Computed values

compound	symmetry	system	experiment	method	remark	result
tetragonal AgCu2Ga	P4/mmm, tetragonal	-	-	MACE-MPA-0 (machine-learned potential)	-	V/N 14.3 Å^3/atom
cubic CsRbMg2Cl6	Fm-3m, cubic	-	-	r2SCAN+D3(BJ)-ATM	-	formation enthalpy -2.31 eV atom⁻¹
monoclinic Ta2Ru2PtCo3	C2/m, monoclinic	-	-	DFT-HSE06	-	average DOS within approximately ±0.2 eV of the Fermi level 0.297 states/eV per atom; Hill shear modulus 167.2 GPa; polycrystalline Young's modulus (Hill) 420.1 GPa; Voigt-Reuss-Hill Poisson ratio ν_VRH 0.256; aggregate compressional wave velocity VP 5.908 km s⁻¹; S-wave velocity of the polycrystalline material 3.381 km s⁻¹
trigonal PbSi2CGe2	P3m1, trigonal	+1% biaxial strain in the (11-20) plane	-	PBEsol+D3(BJ)	-	V/N 20.3 Å^3/atom
orthorhombic Ti2ZrMoC4	Pmmm, orthorhombic	-	-	PBEsol+DMFT	-	calculated electronic band gap 0.00 eV
delafossite ScCuO2	R-3m	+1.5% biaxial strain in the (11-20) plane	-	DFT-HSE06	-	out-of-plane strain normal to (11-20) -1.035 %
tetragonal Sr2YLaIr	P4/mmm, tetragonal	-	-	PET-MAD-S 1.6 (machine-learned potential)	-	formation enthalpy -0.03 eV atom⁻¹
antiperovskite Sr3SnO	Pm-3m	-2.4% biaxial strain in the (001) plane	-	MACE-MPA-0 (machine-learned potential)	-	lowest optical phonon frequency at Γ (imaginary shown as negative) 73.98 cm^-1
orthorhombic Al3CuNi2	Imma, orthorhombic	-	-	SevenNet-0 (machine-learned potential)	-	Hill shear modulus 40.12 GPa; polycrystalline Young's modulus (Hill) 107.9 GPa; highest phonon frequency at q = 0 for the cell used in the calculation 350.2 cm^-1; E_mix (ref. AlCu and AlNi, both P6/mmm) -5.947 meV atom⁻¹; Voigt-Reuss-Hill Poisson ratio ν_VRH 0.345; aggregate compressional wave velocity VP 5.829 km s⁻¹
orthorhombic Zn3Se2Te	Imm2, orthorhombic	+3% biaxial strain in the (001) plane	-	MN15-L	-	calculated electronic band gap 1.77 eV
hexagonal BiTeF	P6_3mc, hexagonal	+2% biaxial strain in the (0001) plane, other dimensions held	-	DFT-r2SCAN	without LO-TO splitting	ω_max(Γ) 204 cm^-1
cubic ordered Mo3Sn0.5Ge0.5	Pm-3, cubic	-	-	DFT-PBEsol	-	V/N 15.6 Å^3/atom
hexagonal V3SnC2	P6_3/mmc, hexagonal	-	-	DFT-PBEsol	-	lowest optical phonon frequency at Γ (imaginary shown as negative) 54.97 cm^-1; e-ph resistivity at 300 K (I ∥ ab) 26.27 μΩ-cm; ρph(300 K) along c 78.14 μΩ-cm; λe-ph 0.668; mean free path le of conduction electrons at 300 K 2.838 nm
SrCaI2Br2	P-1	-	-	DFT-PBEsol	-	incompressibility 24 GPa
Mn2CoAl	F-43m	-1.5% biaxial strain in the (110) plane	-	PET-OMat-S+D3(BJ) (machine-learned potential)	-	ΔE vs. the undeformed cell 7.217 meV atom⁻¹; average in-plane stress (tensile positive) -7.039 GPa
orthorhombic CoSiO3	Pmma, orthorhombic	-	-	DFT-r2SCAN	-	largest single-site spin moment (m_max) 2.694 μ_B
CsIrS2	R-3m	-	-	DFT-PBEsol	-	formation enthalpy -0.75 eV atom⁻¹
Zr4NiCo	I422	-	-	mBEEF	-	calculated electronic band gap 0.00 eV
trigonal Fe2Al3	P-3m1, trigonal	on the lattice of Fe2Ga3	-	PBEsol+SOC	-	average DOS within approximately ±0.2 eV of the Fermi level 0.749 states/eV per atom; largest single-site spin moment (m_max) 1.845 μ_B; maximum absolute site-resolved orbital moment m_orb 0.074 μ_B
CaLa2PtAl3Ge2	Amm2	-	-	DFT-PBEsol	-	incompressibility 79 GPa
monoclinic ordered SiTe1.5S0.5	C2, monoclinic	-	-	PET-MAD-S 1.6 (machine-learned potential)	-	Hill shear modulus 13.98 GPa; polycrystalline Young's modulus (Hill) 34.48 GPa; highest phonon frequency at q = 0 for the cell used in the calculation 464.2 cm^-1; E_mix (ref. SiS2 and SiTe2, both I-42d) 28.62 meV atom⁻¹; Voigt-Reuss-Hill Poisson ratio ν_VRH 0.233; aggregate compressional wave velocity VP 3.105 km s⁻¹
hexagonal NiPd5	P-62m, hexagonal	-	-	DFT-r2SCAN	doubtful: two programs disagree under PBEsol	total magnetic moment per atom 0.45 μB/atom
A15 Fe	-	+2.4% biaxial strain in the (001) plane, other dimensions held	-	MEAM (force field)	without LO-TO splitting	ω_max(Γ) 371 cm^-1
zinc-blende CdSe	-	+1.5% uniaxial strain along [111]	unstrained CdSe (sphalerite, F-43m): band gap 1.7 eV (300 K, direct)	DFT-HSE06	-	calculated electronic band gap 1.46 eV
rhombohedral Ag2SiTeO6	R3, rhombohedral	-	-	r2SCAN+D3(BJ)-ATM	-	V/N 12.2 Å^3/atom
orthorhombic Zn2PN3	Cmc2_1, orthorhombic	+2% biaxial strain in the (010) plane	-	DFT-r2SCAN	-	static dielectric constant 11.0
epsilon-Ti2N	-	+0.75% uniaxial strain along [110]	unstrained Ti2N (P42/mnm): volume 12.37 Å³/atom (diffraction)	r2SCAN-L	-	V/N 12.4 Å^3/atom
cubic Zr6InZn	Pm-3, cubic	-	-	SevenNet-l3i5 (machine-learned potential)	-	lowest optical phonon frequency at Γ (imaginary shown as negative) 66.75 cm^-1
MgPbAsP	I212121	-	-	DFT-HSE06	-	calculated smallest valence-to-conduction band gap at the same k-point 0.759 eV
orthorhombic Al2InGaPSb3	Amm2, orthorhombic	-	-	DFT (LDA)	-	V/N 27.3 Å^3/atom
Mg2Sc2Cu	I4/mmm	-	-	HSE03	-	lowest optical phonon frequency at Γ (imaginary shown as negative) 118.5 cm^-1
cubic TiAuIn	F-43m, cubic	+2% biaxial strain in the (001) plane	-	WC	-	ΔE vs. the undeformed cell 7.139 meV atom⁻¹; average in-plane stress (tensile positive) 2.768 GPa